DFT results

With HSE06, we obtain for BaZn2AlSn (Fmm2, #42) an average volume per atom of 24.4 A^3/atom.

With r2SCAN, we obtain for BaSnS3 (R-3c) an average volume per atom of 25.4 A^3/atom.

Calculations on elemental silicon (Ia-3, #206) (+3% [001] uniaxial strain) with PBEsol yield an average volume per atom of 18.3 A^3/atom. In the lab, unstrained Si (Ia-3) shows a volume of 18.26 Å³/atom (diffraction).

Calculations on TiMoAl (P63/mmc) with MS2 yield an average volume per atom of 15.5 A^3/atom.